How well do first-principles methods describe K2Cu(C2H3O2N3)2·4H2O (P21/c)?

### Volume
| source | value | notes |
|---|---|---|
| r2SCAN+rVV10 | 9.5 Å³/atom | calculated |
| DFT (r2SCAN) | 9.94 Å³/atom | calculated |
| lab | 10.15 Å³/atom | diffraction |